First-principles data

Formula; Symmetry; Case; Method; Remark; Result; observed
2H-tungsten(IV) sulfide; P6_3/mmc; free-standing 2D crystal, layer count 2; HSE06@PBE; -; ionization potential 5.5 eV; WS2 (R3m): ionisation energy = 5.74 eV (film, 1 layer)
monoclinic W3MoSi8; P2/m; V_Si^{0} (site 1 of 4), 24-atom supercell, elemental reference states; rev-vdW-DF2; doubtful: it includes the strain energy of another functional's geometry; formation energy 2.5 eV; -
tetradymite-type Bi2Se2Te; -; free-standing 2D crystal, 1L; PBE+D3(BJ); -; electron affinity 4.7 eV; -
wurtzite gallium monoarsenide; P6_3mc; (10-10) surface plane, d_slab = 13.8 Å; PBE+D3(BJ); doubtful: it includes the strain energy of another functional's geometry; surface energy 0.7 J/m2; GaAs (F-43m): surface energy = 0.76 J/m² ((110) face, fracture surface energy)
orthorhombic calcium zirconium trioxide; -; -; DFT-PBE; -; volume 13 Å³/atom; volume = 12.87 Å³/atom (diffraction)
orthorhombic Mo2S3Se; Pmn2_1; -; PBE+D3(BJ); -; "lattice constant a 3.180 Å; lattice constant b 12.30 Å; lattice constant c 5.502 Å"; -
tantalum(III) nitride (TaN); -; film with its surfaces parallel to the (11-20) planes, approximately 7 Å thick, with W on the outermost Ta sites; DFT-r2SCAN; -; work function 4.9 eV; -
L10 NiFe; P4/mmm; (110) surface, 3.5 Å film; DFT-PBEsol; -; surface energy 2.7 J/m2; -
wurtzite AlP; P63mc; (11-20) surface, 13.5 Å film; HSE06@PBE; -; ionization potential 6.2 eV; -
iron rhodium (FeRh); -; film with its surfaces parallel to the (110) planes, approximately 10 Å thick, with Mn on the outermost Fe sites; DFT-PBEsol; -; "mean distance to the nearest neighbour 2.531 Å; height between the outermost atoms 8.636 Å; distance from a replaced site to the nearest atom of the rest of the film 2.576 Å"; -
spinel CuCr2Se4; -; V_Cu^{0}, periodic cell with 28 atoms; DFT-r2SCAN; -; "density of states within about 0.4 eV of the Fermi level 0.330 states/eV per atom; spin polarisation near the Fermi level 47.66 %; net spin moment of the cell 20.31 μB; largest spin moment on one atom 2.717 μB"; -
magnesium monoxide (MgO); -; -; DFT-HSE06; -; "calculated widest gap near the Fermi level 6.594 eV; calculated gap between filled and empty levels 6.594 eV"; band gap = 7.8 eV (magnesia)
hexagonal ReFe3; P6_3/mmc; (10-11) surface plane, d_slab = 8.8 Å; DFT-PBEsol; doubtful; surface energy 3.9 J/m2; -
sulvanite-type Cu3NbS4; P-43m; -; DFT-HSE06; -; calculated band gap 2.7 eV; -
monoclinic germanium monophosphide; -; free-standing 2D crystal, 1L; r²SCAN+D3(BJ); -; cleavage energy 0.3 J/m2; -
hafnium(IV) carbide (HfC); -; film with its surfaces parallel to the (110) planes, approximately 14 Å thick, with Ta on the outermost Hf sites; DFT-r2SCAN; -; calculated band gap 0.0 eV; -
Hf2Zr2Te3S2Se3; -; free-standing 2D crystal; DFT-PBEsol; -; work function 5.1 eV; -
orthorhombic Al3PN2; Cmc2_1; -; PBE0@PBE; -; calculated smallest direct gap 4.219 eV; -
cubic HfZrMo4; F-43m; V_Zr^{0}, periodic cell with 24 atoms; DFT-PBE; -; density of states within about 0.4 eV of the Fermi level 0.820 states/eV per atom; -
trigonal InGa4AlN6; P3m1; Fe_Ga (site 2 of 4), 25% Fe substitution; DFT-r2SCAN; doubtful: the moment doesn't fit the electron count, so bands are partly filled on this k-mesh; "net spin moment of the cell 4.654 μB; largest spin moment on one atom 3.757 μB"; -
WZ indium monophosphide; -; (11-20) surface plane, d_slab = 6.3 Å; DFT-r2SCAN; -; "mean distance to the nearest neighbour 2.527 Å; distance between the film's outermost nuclei 4.563 Å; shortest distance between two atoms 2.498 Å"; -
rhombohedral cadmium dichloride (CdCl2); R-3m; -; MACE-MPA-0+D3(BJ) (machine-learned potential); -; volume 25 Å³/atom; volume = 24.94 Å³/atom (diffraction)
columbium (Nb); -; Zr_Nb, substituted fraction x = 1/32; SevenNet-0 (machine-learned potential); -; substitution energy 0.4 eV; -
trigonal HfTiSe4; P-3m1; V_Ti^{0}, 24-atom supercell, elemental reference states; DFT (LDA); doubtful: it includes the strain energy of another functional's geometry; formation energy 5.8 eV; -